## Ge<sub>13</sub>C [No. 119], (001) biaxial strain, ε = +2%
mBEEF results
DOS within ~0.4 eV of E<sub>F</sub>: 0.079 states/eV per atom

## RuLiF<sub>6</sub> [No. 149], (0001) biaxial strain, ε = +2.4%
PBEsol results
average volume per atom: 12.6 Å3/atom

## CsNaS2 [Imm2]
PBEsol results
CBM effective mass: 0.64 m_0

## BiHgCsF<sub>6</sub> [No. 143]
SevenNet-l3i5 (machine-learned potential) results
ΔE<sub>f</sub>: -2.19 eV atom⁻¹

## GaInSb<sub>2</sub>P<sub>4</sub> [No. 38]
PET-OMat-S (machine-learned potential) results
highest Γ-point phonon frequency of the simulation cell: 278.5 cm-1

## CoTlCl<sub>3</sub> [No. 194], (10-10) biaxial strain, ε = -0.8%
HSE06 results
average volume per atom: 25.5 Å3/atom

## MgAg2TiSe4 [I-4], +0.75% shear strain between [110] and [001]
HSE06 results
calculated band gap: 2.00 eV

## rubidium potassium cadmium antimonide RbKCd2Sb2 [P-3m1, trigonal]
PET-OMAD-S (machine-learned potential) results
shear modulus (VRH average): 15.35 GPa
polycrystalline Young's modulus (Hill): 37.62 GPa
C<sub>11</sub>: 73.75 GPa
C<sub>12</sub>: 27.17 GPa
C<sub>13</sub>: 6.79 GPa
C<sub>33</sub>: 21.69 GPa

## AlInN<sub>2</sub> [No. 31]
HSE06 results
calculated min. direct gap: 2.220 eV
experimental value: Al0.5In0.5N (alloy, wurtzite, P63mc): optical gap 2.56 eV (film, sputtered on sapphire, degenerate n-type 10^20-10^21 cm-3, Burstein-Moss shifted)

## K2BeGeCl6 [R3]
AM05 results
average volume per atom: 33.4 Å3/atom

## CdMg<sub>2</sub>O<sub>3</sub> [No. 71]
HSE06 results
calculated band gap: 3.28 eV

## Ni<sub>2</sub>LaAs<sub>2</sub> [No. 139], +1.5% biaxial strain in (001), no Poisson relaxation
WC results
DOS within ~0.2 eV of E<sub>F</sub>: 0.541 states/eV per atom

## hexagonal Y<sub>2</sub>O<sub>2</sub>S
r²SCAN results
D<sub>calc</sub>: 4.886 g/cm³
mean nearest-neighbour distance: 2.387 Å
lattice parameter a: 3.792 Å
unit-cell parameter c: 6.601 Å
average of the 4 shortest interatomic distances from the Y site: 2.270 Å
experimental value: density 4.9 g/cm³ (Tb-activated phosphor), a = 3.784 Å (powder XRD)

## Ga<sub>3</sub>RhLa [No. 42]
rev-vdW-DF2 results
DOS within ~0.4 eV of E<sub>F</sub>: 0.564 states/eV per atom

## TiCo2Ni [P4/mmm]
AM05 results
average volume per atom: 11.0 Å3/atom

## Ga<sub>2</sub>In<sub>2</sub>As<sub>3</sub>Sb [No. 38]
WC results
ΔE<sub>f</sub>: -0.18 eV atom⁻¹